VB₄ in Immm, orthorhombic
functional: HSE06
ΘD (elastic): 1315 K

K₄BeAsP in R3m, rhombohedral
functional: PET-OMAD-S (machine-learned potential)
remark: without LO-TO splitting
highest optical phonon frequency at Γ: 824 cm-1

ZnHgS2 in P21/m
functional: rev-vdW-DF2
V/N: 23.6 Å³/atom

MgAg2SnTe4 in Ama2
functional: PET-MAD-S 1.6+D3(BJ) (machine-learned potential)
ΔE relative to the I4̄ configuration: 5.719 meV/atom

In₄Al₂NAs₅ in P3m1, trigonal, -3% (0001) biaxial strain, out-of-plane dimension fixed
functional: PBEsol
ΔE vs. the undeformed cell: 22.08 meV/atom
mean in-plane stress (negative in compression): -5.119 GPa

GeSiO₄ in F4̄3m, cubic
functional: SevenNet-l3i5 (machine-learned potential)
heat of formation: -2.14 eV/atom

CdI2-type TiTe₂, +1% axial strain in the [112̄0] direction
functional: rVV10
V/N: 28.1 Å³/atom
experiment: unstrained TiTe2 (P-3m1): volume 26.76 Å³/atom (diffraction)

SiCl2F3I in Cmce, at 0.5 GPa
functional: r2SCAN+D4+SOC
V/N: 21.7 Å³/atom

Cu₅Sn in Cmmm, orthorhombic
functional: r2SCAN
lattice parameter a: 3.831 Å
unit-cell parameter b: 10.85 Å
unit cell dimension c: 3.804 Å
crystallographic density Dx: 9.164 g/cm3
average nearest-neighbor distance ⟨dNN⟩: 2.567 Å
minimum first-shell distance around Sn: 2.681 Å

SrCoF₆ in R3̄m, rhombohedral
functional: HSE06
remark: doubtful: the cell isn't fully relaxed
net magnetization: 0.38 μB/atom

InSbF₆ in R3̄, rhombohedral
functional: mBEEF
calculated energy band gap: 3.75 eV

In₂GaPAs₂ in Pm, monoclinic
functional: PET-OMAD-S (machine-learned potential)
ΘD (elastic): 265.9 K

Zr₃O in R3̄c, rhombohedral, +2.25% axial strain in the [112̄0] direction
functional: LDA
V/N: 17.2 Å³/atom
experiment: unstrained Zr3O (R-3c): volume 17.83 Å³/atom (diffraction)

KGaSe₂ in I4̄2d, tetragonal
functional: vdW-DF3-opt1
calculated energy band gap: 1.60 eV

Au8In in I4/mmm, on the lattice of Pd8In
functional: PBEsol
remark: doubtful
D(E) averaged from about 0.2 eV below to about 0.2 eV above EF: 0.295 states/eV per atom

KTlO in C2/m, -3.6% uniaxial strain along [010]
functional: WC
calculated energy band gap: 1.06 eV

LuInO₃ in R3c, rhombohedral, fixed LuBiO₃ cell
functional: optB88-vdW
effective mass of electrons: 0.26 mₑ

Pb3Be4S3Te4 in R3m
functional: PET-OMat-S (machine-learned potential)
remark: without LO-TO splitting
highest optical phonon frequency at Γ: 543 cm-1

Hf₂CN in C2/m, monoclinic, at p = 1.5 GPa
functional: r2SCAN
spectral reflectance at 589 nm: 43.44 %
optical constant n at 589 nm: 0.952
absorption index k at 589 nm: 1.709
optical constant n at 193 nm: 2.506
absorption index k at 193 nm: 1.784

ZnAc₂O₄ in I4/mmm, tetragonal, under biaxial strain of +0.5% in the (001) plane
functional: r2SCAN
V/N: 15.0 Å³/atom

La₄ZnAg₂Ga in R3̄m, rhombohedral, R3̄m-ordered, unlike-pair fraction 50%
functional: PBEsol
D(E) averaged from about 0.4 eV below to about 0.4 eV above EF: 0.960 states/eV per atom
relative energy vs. the R3̄m ordering with 100% heteroatomic pairs: -13.86 meV/atom

URuGa₅ in P4/mmm, tetragonal, shear strain of +3.6% between the [110] and [001] directions
functional: PBEsol
remark: not the ground state
D(E) averaged from about 0.2 eV below to about 0.2 eV above EF: 0.837 states/eV per atom
spin polarisation near the Fermi level: 7.00 %
maximum local spin moment: 1.302 Bohr magnetons
ΔE vs. the undeformed cell: 6.611 meV/atom
stress in shear: 3.344 GPa

HgBiAsSe in R3m, rhombohedral
functional: PET-OMAD-S (machine-learned potential)
remark: without LO-TO splitting
highest optical phonon frequency at Γ: 202 cm-1

spinel ZnGa2O4 in Fd-3m, +1.6% uniaxial strain along [001], other dimensions held
functional: PBEsol
calculated energy band gap: 2.39 eV

ScNb₃C₂P₂ in P3m1, trigonal, +0.5% axial strain in the [11̄00] direction
functional: PET-OMAD-S (machine-learned potential)
V/N: 13.7 Å³/atom

In₇P₄Sb₃ in R3m, rhombohedral
functional: PBEsol
V/N: 29.2 Å³/atom

MoSn3S5Se3 in Cm
functional: PBEsol
V/N: 23.9 Å³/atom

Cs₂InCrI₆ in Fm3̄m, cubic
functional: LDA
remark: not the ground state
maximum local spin moment: 2.794 Bohr magnetons

CaTl₂MoWO₈ in R3m, rhombohedral
functional: mBJ
effective mass of electrons: 2.05 mₑ

Pd7Al in I4/mmm
functional: PBEsol
D(E) averaged from about 0.2 eV below to about 0.2 eV above EF: 1.121 states/eV per atom

Co2PtNi2Al5 in P4mm
functional: PBEsol
V/N: 12.1 Å³/atom

Fe₄Ir₂GaSi in P4̄m2, tetragonal
functional: PBEsol
remark: without LO-TO splitting
highest optical phonon frequency at Γ: 319 cm-1